When InGaZnO4 (R-3m) is measured, the density is 6.1 g/cm³ (single crystal, epitaxial film, X-ray reflectivity). GGA-PBE gives IGZO (R3m, no. 160) ((0001) biaxial strain, ε = -1.5%) an a of 3.306 angstrom, a c lattice constant of 26.47 angstrom, a density ρ of 6.242 g/cm^3, a mean nearest-neighbour distance of 2.001 angstrom, a shortest bond length from In to its first coordination sphere of 2.204 angstrom and a maximum distance from In to its first-shell neighbors of 2.205 angstrom.

Experimentally, unstrained SiC (3C, F-43m) has an electronic permittivity of 6.52 and a refractive index of 2.7 (at 500 nm). GGA-PBE gives 3C-SiC (F-43m) (-3% uniaxial strain along [110]) a minimum optical phonon frequency ω<sub>min</sub> at the Γ point (imaginary modes negative) of 776.2 cm^-1, an ε<sub>∞</sub> (isotropic average) of 6.965 and a n<sub>∞</sub> (orientational average) of 2.639.

non-SCC DFTB (tight binding) predicts that silica (I4<sub>1</sub>/amd, no. 141) has a ΔE relative to P41212 of 311.1 meV/atom.

PET-OMat-S (machine-learned potential) gives B20 manganese monosilicide (+3% [110] uniaxial strain) an E(ε) − E(0) of 9.080 meV/atom and a tension-positive uniaxial stress of 8.154 GPa.

PET-OMat-S (machine-learned potential) predicts that ordered Co<sub>2</sub>Hf<sub>0.5</sub>Zr<sub>0.5</sub>Si<sub>2</sub> (Cmmm, no. 65) has a compression modulus of 180 GPa.

GFN1-xTB (tight binding) predicts that a sheet of ordered WS<sub>1.5</sub>Se<sub>0.5</sub> (isotropic in-plane strain of +0.75%) has an E(ε) − E(0) of 1.406 meV/atom and an avg. in-plane σ<sub>2D</sub> (tension > 0) of 0.982 N/m.

GGA-PBEsol gives GST (Cm, no. 8) ((001) plane strained biaxially by -3%, remaining dimensions unchanged) a mean nearest-neighbour distance of 2.848 angstrom, a shortest bond length from Ge to its first coordination sphere of 2.757 angstrom and a maximum distance from Ge to its first-shell neighbors of 3.155 angstrom.

GGA-PBEsol gives Pa<sub>3</sub>Sb<sub>4</sub> (I-43d, no. 220) a D(E) averaged from about 0.4 eV below to about 0.4 eV above E<sub>F</sub> of 2.144 states/eV per atom.

GGA-PBE predicts that a sheet of ZrSnS<sub>4</sub> (uniaxial strain ε<sub>yy</sub> = +2%, y in-plane and ⊥ shortest lattice vector) has an EA of 6.31 eV.

AM05 predicts that AgBaF3 (Pm-3m) has a computed band gap of 0.22 eV.

DFT-LDA gives Ga3AlN4 (P3m1) (remark: doubtful: it includes the strain energy of another functional's geometry) a formation energy from the elements of -1.04 eV atom⁻¹.

PBE+D3(BJ) predicts that ordered In<sub>0.5</sub>Ga<sub>0.5</sub>S (P-6m2, no. 187) (-0.75% [1-100] uniaxial strain) has an a of 3.714 angstrom, a c lattice constant of 15.86 angstrom, a density ρ of 4.340 g/cm^3, a mean nearest-neighbour distance of 2.440 angstrom, a shortest bond length from S to its first coordination sphere of 2.384 angstrom and a maximum distance from S to its first-shell neighbors of 2.498 angstrom.

HSE06@PBE predicts that Ba<sub>2</sub>ZrPbO<sub>6</sub> (I4/m, no. 87) has a computed band gap of 3.84 eV.

PET-OMat-S (machine-learned potential) predicts that YZnSi (P-62m) has a minimum optical phonon frequency ω<sub>min</sub> at the Γ point (imaginary modes negative) of 100.5 cm^-1.

GGA-PBEsol gives ordered NiZnSb<sub>0.5</sub>As<sub>0.5</sub> (P4mm, no. 99) (-1.5% [001] uniaxial strain) an avg. transverse strain ε<sub>T</sub> of 0.488 %.

DFT-LDA predicts that HfMoN<sub>2</sub> (P-3m1, no. 164) has an average v<sub>F</sub> of 3.952 10⁵ m/s, a shear modulus (VRH average) of 214.1 GPa, a Hill-averaged Young's modulus of 528.0 GPa, an elastic stiffness c11 of 524.3 GPa, an elastic stiffness c12 of 194.1 GPa and an elastic stiffness c13 of 198.6 GPa.

In the lab, unstrained ZnSe (zincblende, F-43m) shows a highest zone-centre phonon of 207 cm⁻¹ (Raman scattering). PET-MAD-S 1.6 (machine-learned potential) predicts that wurtzite zinc selenide (P6<sub>3</sub>mc, no. 186) ((0001) plane strained biaxially by +3%, remaining dimensions unchanged) (remark: without LO-TO splitting) has an ω<sub>max</sub>(Γ) of 197 cm^-1.

GGA-PBE predicts that Ba<sub>2</sub>ZrSnO<sub>6</sub> (P4/mmm, no. 123) (at p = 3 GPa) has an ε<sub>s</sub> of 27.6.

GGA-PBE predicts that a sheet of AuInTe2 has a WF of 4.26 eV.

HSE06@PBE predicts that a sheet of HfZrSiGeTe8 (+2% uniaxial strain along a shortest lattice vector) has an EA of 3.75 eV.

GGA-PBE predicts that ordered Pd<sub>2</sub>Ge<sub>0.5</sub>Si<sub>0.5</sub> (P-6m2, no. 187) (at p = 1.5 GPa) has a V/N of 14.8 Å3/atom.

GGA-PBE gives Re<sub>3</sub>B (Cmcm, no. 63) (at p = 9 GPa) a maximum distance from Re to its first-shell neighbors of 2.232 angstrom and a relative volume variation of -2.309 %.

DFT-LDA predicts that ordered NbMoS<sub>0.5</sub>Se<sub>3.5</sub> (P3m1, no. 156) (remark: doubtful) has a D(E) averaged from about 0.4 eV below to about 0.4 eV above E<sub>F</sub> of 0.385 states/eV per atom.

GGA-PBEsol gives ordered Sn<sub>0.25</sub>Si<sub>0.75</sub>C (Amm2, no. 38) (+1.6% uniaxial deformation along [100], cell otherwise fixed) a CBM effective mass of 0.29 m₀.

PBE0@PBE gives Ge<sub>2</sub>BiSb<sub>3</sub>Te<sub>8</sub> (Pm, no. 6) ((001) biaxial strain, ε = +2%) (remark: doubtful: the step to a band edge, which was taken from another method's bands, may not hold here) a computed smallest direct gap of 0.934 eV.

PET-OMat-S (machine-learned potential) predicts that Zr5HfN6 (Pmmm) has a formation energy from the elements of -1.82 eV atom⁻¹.

r²SCAN predicts that AgCu2Al (F-43m) (at 6 GPa) has a V/N of 13.1 Å3/atom.

SCAN predicts that NbRu<sub>3</sub>O<sub>8</sub> (Cmmm, no. 65) (remark: doubtful: it includes the strain energy of another functional's geometry) has a formation energy from the elements of -1.62 eV atom⁻¹.

HSE06@PBE predicts that SrAgSF (P4/nmm, no. 129) has a computed band gap of 2.39 eV.

DFT-LDA predicts that Cd<sub>4</sub>Rh<sub>2</sub>HgSi (R3m, no. 160) has a density ρ of 9.864 g/cm^3, a mean nearest-neighbour distance of 2.625 angstrom, an a of 4.290 angstrom, a c lattice constant of 28.02 angstrom and a first-shell ⟨d⟩ at the Cd site of 3.078 angstrom.

GGA-PBEsol gives FeNbO4 (Cmmm) (spins ferromagnetic) a magnetic moment of 0.81 Bohr magnetons per atom.

PBEsol0 predicts that ScYAl<sub>2</sub>O<sub>6</sub> (P-3m1, no. 164) ((0001) biaxial strain, ε = -2%) has a computed band gap of 6.34 eV.